MgZnO2 (P-4m2), -2% biaxial strain in the (001) plane / r²SCAN / volume: 11.7 Å³ per atom
ordered Ta₀.₅Nb₀.₅W₂.₅Mo₀.₅ (R3m, no. 160), +1.6% biaxial strain parallel to (0001) / LDA / density of states within about 0.2 eV of the Fermi level: 0.407 states/eV per atom
PbSnHf₂O₆ (P4/mmm, no. 123) / revTPSS (remark: doubtful) / mean electron effective mass: 0.25 electron masses
Li₇Cr₅O₁₂ (C2/m, no. 12) / PBE+U / largest spin moment on one atom: 2.950 μB
HfZr₂MoN₄ (Pmm2, no. 25) / LDA / formation energy: -1.78 eV per atom
TiCoAl2 (I4/mmm) / LDA / net magnetic moment: 0.32 μB per atom
Cs₄RuPtF₁₂ (P-3m1, no. 164) / SevenNet-l3i5 (machine-learned potential) / bulk modulus: 17 GPa
MgPbO₂ (P4/nmm, no. 129) / vdW-DF-cx / theoretical smallest direct gap: 1.650 eV
Zn₃O₂Se (P-6m2, no. 187), pressurized to 5 GPa / revPBE / density of states within about 0.4 eV of the Fermi level: 0.122 states/eV per atom
CuCdS₂ (C2/m, no. 12) / WC / lowest optical phonon at the zone centre (negative if imaginary): 59.59 cm⁻¹
B₂NP (P-4m2, no. 115) / HSE / theoretical smallest direct gap: 1.285 eV
Ga2AlAs3 (Cm) / GGA-PBE / hole mass (harmonic mean over directions): 0.116 m_e
Al₇P₄As₂Sb (P1, no. 1), constrained to the Ga₇P₄As₂Sb lattice / GGA-PBE (remark: doubtful) / mean electron effective mass: 0.33 electron masses
MgZnSiO₄ (C2/m, no. 12), uniaxial strain ε = -3% along [010] / LDA / theoretical band gap: 3.38 eV
PbSnSTe (P4/mmm, no. 123) / r²SCAN / formation energy: -0.38 eV per atom
Cd₃Bi₂S₂Cl₈ (C2/m, no. 12) / HSE06@PBE / theoretical smallest direct gap: 3.819 eV
ScB₇N₈ (Cmm2, no. 35) / PBE+D3(BJ) / theoretical smallest direct gap: 2.273 eV
In2GaSb3 (Imm2), +3.6% uniaxial strain along [100], other dimensions held / GGA-PBEsol / mean distance to the nearest neighbour: 2.738 Å / shortest distance from Ga to its first shell of neighbours: 2.667 Å / longest distance from Ga to its first shell of neighbours: 2.742 Å
Ga₅AlAs₆ (R3, no. 146), +2.4% biaxial strain parallel to (0001) / GGA-PBE / strain normal to the (0001) plane: -0.870 %
AlH₃ (R-3c, no. 167), +2% [0001] uniaxial strain, lateral dimensions fixed / LDA (remark: without LO-TO splitting) / highest zone-center phonon frequency: 1861 cm⁻¹
YSc₂In₂N₅ (Cm, no. 8), -2% biaxial strain parallel to (001) / LDA / theoretical smallest direct gap: 1.330 eV
Y₂AuCuSb₄ (P-4m2, no. 115), +2% biaxial strain parallel to (001) / PET-MAD-S 1.6 (machine-learned potential) / energy relative to the unstrained cell: 4.858 meV/atom / mean in-plane stress, positive in tension: 1.708 GPa
ScHf₂Nb (Pmm2, no. 25), -3% (001) biaxial strain, out-of-plane dimension fixed / GGA-PBEsol / density of states within about 0.2 eV of the Fermi level: 0.974 states/eV per atom / mean Fermi velocity: 2.890 10⁵ m/s / energy relative to the unstrained cell: 32.47 meV/atom / mean in-plane stress, positive in tension: -8.632 GPa
LaNdB4C4 (P4/m) / MACE-MPA-0 (machine-learned potential) / volume: 11.2 Å³ per atom
SnSi4CGe4 (R3m), at 3 GPa / GFN1-xTB (tight binding) / density of states within about 0.2 eV of the Fermi level: 0.118 states/eV per atom
ordered Ge₀.₅Si₀.₅O₂ (C222₁, no. 20) / HSE06@PBE / theoretical band gap: 6.14 eV
ordered Ti₀.₅Zr₀.₅N (P-6m2, no. 187) / PW91 / volume: 11.0 Å³ per atom
ordered W₀.₅Mo₀.₅Si₂ (Cmme, no. 67) / GGA-PBEsol / density of states within about 0.4 eV of the Fermi level: 0.115 states/eV per atom
LaAsTe (Pnma, no. 62), +1.2% biaxial strain parallel to (001) / r²SCAN / volume: 29.3 Å³ per atom [observed: unstrained LaAsTe (Pnma): volume 28.05 Å³/atom (153 K, diffraction)]
alpha2-Ti₃Ga, -1.5% biaxial strain parallel to (0001) / PET-OMat-S (machine-learned potential) / energy relative to the unstrained cell: 5.929 meV/atom / mean in-plane stress, positive in tension: -3.866 GPa
TiB (Pnma, no. 62), -0.5% biaxial strain parallel to (001) / PBE+rVV10L / density of states within about 0.2 eV of the Fermi level: 0.488 states/eV per atom
C15 LaNi₂ (Fd-3m, no. 227) / PET-OMat-S (machine-learned potential) / volume: 16.5 Å³ per atom [observed: volume 15.86 Å³/atom (diffraction)]